At the PBE level, Cs2AuAs [No. 63] shows a volume of 38.7 Å³ per atom.

At the r2SCAN+rVV10 level, CsLu3As2Se2 [No. 166] shows a volume of 26.4 Å³ per atom.

At the r2SCAN+U level, Tl2MnF6 [No. 129] shows a volume of 17.4 Å³ per atom.

According to r2SCAN, AgReO4 [No. 141] has a volume of 15.8 Å³ per atom. Experimentally, AgReO4 (I41/a) has a volume of 14.18 Å³/atom (297 K, diffraction).

At the r2SCAN level, AgMgF3 [No. 148] shows a volume of 13.3 Å³ per atom.

At the r2SCANh level, Na3ZnAlS4 [No. 110] shows a volume of 21.3 Å³ per atom.

According to r2SCAN, scheelite-type SrZnF4 has a volume of 14.4 Å³ per atom. When it is measured, the volume is 14.42 Å³/atom (diffraction).

At the PBE level, hcp Ge [No. 194] shows a volume of 19.4 Å³ per atom. In experiments on Ge (Fd-3m), the volume is 22.63 Å³/atom (diffraction).

According to r2SCAN+rVV10, BaYbP2O6 [No. 149] has a volume of 15.9 Å³ per atom.

According to r2SCAN, Ba4Fe4O9F2 [No. 5] has a volume of 14.0 Å³ per atom.

At the HSE06 level, CsTaS3 [No. 194] shows a volume of 29.1 Å³ per atom.

At the r2SCAN level, Cs2NaSbBr6 [No. 225] shows a volume of 36.8 Å³ per atom.